Simulation summary

FeBe5 (space group F-43m), non-spin-polarized
functional: PBE
G: 108 GPa
modulus of elasticity: 261 GPa

Ag2MgF8 (space group C2/m)
functional: r2SCAN
density: 4.53 g/cm³
energy of cohesion: 3.20 eV atom⁻¹

Si7B (space group I-42m)
functional: PBE
V/N: 18 Å³/atom

CsLaCdTe3 (space group Cmcm)
functional: r2SCAN
V/N: 41 Å³/atom
experiment: volume 39.28 Å³/atom (293 K, diffraction)

BaCu8As4 (space group I4/m)
functional: PBE
net spin moment: 0.0 Bohr magnetons per atom

Cs3CuAg2P2 (space group C2/m)
functional: r2SCAN
density: 4.98 g/cm³
E_hull (compound itself excluded from the hull): -1 meV atom⁻¹
energy of cohesion: 2.71 eV atom⁻¹

Na4Hg3Ga (space group R-3m)
functional: r2SCAN
V/N: 23 Å³/atom

AcThTaO6 (space group Cmc21)
functional: HSE06
theoretical band gap: 4.5 eV

C2ONSF (space group Pnma)
functional: r2SCAN+D4
V/N: 15 Å³/atom
experiment: volume 16.34 Å³/atom (293 K, diffraction)

Mg2Ag (space group I4/mcm)
functional: r2SCAN
net spin moment: 0.0 Bohr magnetons per atom

Na3FeAgH6 (space group R-3m)
functional: r2SCAN
density: 2.92 g/cm³
E_hull (compound itself excluded from the hull): 84 meV atom⁻¹
energy of cohesion: 2.37 eV atom⁻¹

Li3P2O2N3 (space group Cmc21)
functional: HSE06
theoretical direct band gap: 7.20 eV